DFT results

Crystal	Symmetry	System	Method	Remark	Result	experimental value
PbGeSi6	Cm	-	DFT (LDA)	-	lowest ω_opt(Γ) (< 0 if imaginary) 55.07 cm⁻¹	-
SnZnZrAg	Pmmm	cell parameters taken from MgZrZnSn	DFT-PBEsol	-	DOS within ~0.2 eV of E_F 0.357 states/eV per atom; Fermi velocity averaged over the Fermi surface 6.222 10⁵ m/s; polarization-averaged intraband plasma energy 4.647 eV; product of resistivity and electron mean free path, averaged over directions 15.88 10⁻¹⁶ Ω m²	-
CaMnF6	R-3	-4.5% uniaxial strain along [0001]	SevenNet-l3i5 (machine-learned potential)	-	E_strain 2.689 meV per atom; applied uniaxial stress (σ > 0 for tension) -1.108 GPa	-
ZrSi3C4	P-4m2	-	DFT-PBEsol	doubtful: the cell is unstable against strain in DFT	elastic stiffness c11 403.3 GPa; elastic stiffness c12 41.13 GPa; elastic stiffness c13 131.8 GPa; elastic stiffness c33 330.3 GPa; elastic stiffness c44 -60.82 GPa	-
SnZn2Te4	I-4	-	N12	-	conduction-band effective mass 0.08 m_e	-
ZnPtBa	Cmcm	-	BEEF-vdW	-	cell volume per atom 27 Å3/atom	-
HfCd5MgO8	Immm	-	DFT-r2SCAN	doubtful	ε_∞ (isotropic average) 4.584; isotropically averaged refractive index n(λ → ∞) 2.141	-
Pt2WMg	P4/mmm	-	DFT (LDA)	-	cell volume per atom 15 Å3/atom	-
Ni2Pd5Ag3	Pm	-	EAM (force field)	-	Voigt–Reuss–Hill shear modulus 42.00 GPa; E_VRH 115.7 GPa; maximum phonon frequency at Γ (simulation cell) 228.4 cm⁻¹; enthalpy of mixing ΔH_mix from the R-3m end members Pd4Ni and Ag4Ni 49.02 meV per atom; isotropic Poisson ratio (VRH) 0.377; polycrystalline longitudinal sound velocity 4.417 km/s	-
AuSe2	P63/mmc	-	BLYP	-	cell volume per atom 27 Å3/atom	-
CaSnO3 (calcium stannate)	C2/m	-	GW (G₀W₀@r²SCAN)	-	computed band-gap energy 4.3 eV	CaSnO3 (Pnma): band gap = 4.4 eV (powder, diffuse reflectance)
MgRaPH	P3m1	-1% isotropic strain within the (0001) plane	DFT-PBEsol	-	lowest ω_opt(Γ) (< 0 if imaginary) 124.6 cm⁻¹; ε_∞ (isotropic average) 7.914; isotropically averaged refractive index n(λ → ∞) 2.813; optical anisotropy Δn (n_e − n_o) -0.070	-
Cu3HfS4	P-43m	-	AM05	-	cell volume per atom 21 Å3/atom	-
SrTa2O6	Pbam	-	HISS	-	computed band-gap energy 5.5 eV	SrTa2O6 (orthorhombic, Pnma): band gap = 4.4 eV
PbSnSe2	R3m	-	DFT-HSE06	-	computed band-gap energy 0.9 eV	-
Bi2Br4ICl	Cm	-	HSE06+D3	without LO-TO splitting	top zone-centre optical mode 203 cm⁻¹	-
In3AuAs2Te2	P-4m2	+2.25% shear, axes [110] and [001]	DFT-r2SCAN	-	E_strain 1.340 meV per atom; shearing stress 0.622 GPa	-
GaFe3	Immm	[010] axis strained by +2%, remaining dimensions unchanged	DFT-PBEsol	without LO-TO splitting	top zone-centre optical mode 298 cm⁻¹	-
Cd4K2RbCsAs4	C2/m	-	GAM	-	maximum phonon frequency at Γ (simulation cell) 167.6 cm⁻¹	-
Ni2Ag5	C2/m	-	PET-OMat-S (machine-learned potential)	-	cell volume per atom 16 Å3/atom	-
YGe3	Cmcm	-	DFT-r2SCAN	-	lowest ω_opt(Γ) (< 0 if imaginary) 57.54 cm⁻¹	-
MoW3C2Si2	P3m1	-	DFT-r2SCAN	-	DOS within ~0.2 eV of E_F 0.506 states/eV per atom	-
HfZrBa2O6	P4/mmm	-	DFT-PBEsol	-	heat of formation -3.5 eV per atom	-
SrPbBa2O4	Cmmm	-	DFT-PBEsol	-	heat of formation -2.2 eV per atom	-
VHf3C4	I4/mmm	-	BEEF-vdW	-	cell volume per atom 12 Å3/atom	-
Cd2AuAgCs2Se4	C2/m	-	SevenNet-0 (machine-learned potential)	-	isotropic aggregate V_S 0.936 km/s; elastic Debye temperature θ_D 97.01 K	-
SnSi3Ge4	P3m1	P = 1.5 GPa	DFT-PBEsol	-	DOS within ~0.2 eV of E_F 0.116 states/eV per atom	-
HfSn2Se6	P-3m1	-	DSH	-	computed min. direct gap 1.864 eV	-
Cd5S4Te	I-4	-	DFT-PBEsol	-	lowest ω_opt(Γ) (< 0 if imaginary) 48.53 cm⁻¹	-
WRb3S4	I-43m	-	DFT-PBEsol	-	DOS within ~0.4 eV of E_F 0.541 states/eV per atom; elastic stiffness c11 41.58 GPa; elastic stiffness c12 3.84 GPa; elastic stiffness c44 -4.44 GPa; maximum phonon frequency at Γ (simulation cell) 426.6 cm⁻¹	-
MoWVSi6	Fmm2	-	DFT-r2SCAN	-	cell volume per atom 13 Å3/atom	-
Pt2CuNi3	C2/m	-	DFT-HSE06	-	magnetic moment per atom 0.6 Bohr magnetons per atom	-